First-principles data

1. Al3BP4 (R3m): GFN1-xTB (tight binding) average volume per atom 19.2 Å³/atom
2. rhombohedral CdGaAsSe (No. 160): DFT-LDA formation enthalpy -0.40 eV/atom
3. tetragonal SrLaGe4 (No. 119): r2SCAN meta-GGA formation enthalpy -0.65 eV/atom
4. orthorhombic Sc3SnTe2 (No. 71): DFT (PBEsol) D(E) averaged from about 0.2 eV below to about 0.2 eV above E_F 0.415 states/eV per atom, G_Hill 37.81 GPa, VRH-averaged elastic modulus E 95.67 GPa, Poisson's ratio (Hill) 0.265, longitudinal acoustic velocity (polycrystalline average) 4.541 km s⁻¹, polycrystalline transverse sound velocity 2.567 km s⁻¹
5. triclinic WMo2 (No. 2), ε_biax = -1.5% in the (010) plane: EAM (force field) (remark: without LO-TO splitting) ω_max(Γ) 284 cm^-1
6. tetragonal ScNbSi (No. 129): optB88-vdW average volume per atom 18.6 Å³/atom
7. trigonal MgZn2O3 (No. 156): PBE0 calculated smallest direct gap 3.670 eV [experiment: MgZn2O3 (alloy, P63mc): band gap = 3.99 eV (film, optical transmission)]
8. tetragonal W3B2 (No. 127): HISS minimum optical phonon frequency ω_min at the Γ point (imaginary modes negative) 107.4 cm^-1